Simulation summary

NaIBr2 (#194) was studied in HSE06 hybrid DFT, where its atomic volume equals 38.6 Å3/atom.
Within r2SCAN meta-GGA, YLuTa2O8 (#82) is found to have an atomic volume of 12.1 Å3/atom.
Within r2SCAN+rVV10, Si2S3 (#148) is found to have an atomic volume of 20.3 Å3/atom.
Y4N3 (#139) was studied in DFT (PBEsol), where its atomic volume equals 16.5 Å3/atom.
Within DFT (PBEsol), Zr2Ni3Sn2 (#160) is found to have an atomic volume of 16.7 Å3/atom.
BaZrWN4 (#11) was studied in r2SCAN meta-GGA, where its atomic volume equals 17.1 Å3/atom.
Within r2SCAN meta-GGA, Sc8Ru2ZnCu (I4/mmm) is found to have an atomic volume of 20.3 Å3/atom.
Within DFT (PBEsol), BaCaCdPAs (#36) is found to have an atomic volume of 26.7 Å3/atom.
La4SbSe2S (#69) was studied in PET-MAD-S 1.6 (machine-learned potential), where its atomic volume equals 29.3 Å3/atom.
Within DFT (PBEsol), Co21NiPt2 (#71) is found to have an atomic volume of 10.9 Å3/atom.
MgNiPd3Ag4 (#44) was studied in r2SCAN meta-GGA, where its atomic volume equals 15.6 Å3/atom.
CsAuTe (Pmma) was studied in r2SCAN meta-GGA, where its atomic volume equals 41.0 Å3/atom. When it is measured, the volume is 39.55 Å³/atom (diffraction).